Calculated properties

crystal	space group	method	cell length a [Å]	unit-cell edge length c [Å]	crystal density [g cm⁻³]	mean NN distance [Å]	mean interlayer distance [Å]	measured
hafnium ditelluride (HfTe2)	P-3m1	PBE+D3(BJ)	3.882	6.559	8.411	2.870	6.559	a = 3.951, c = 6.658 Å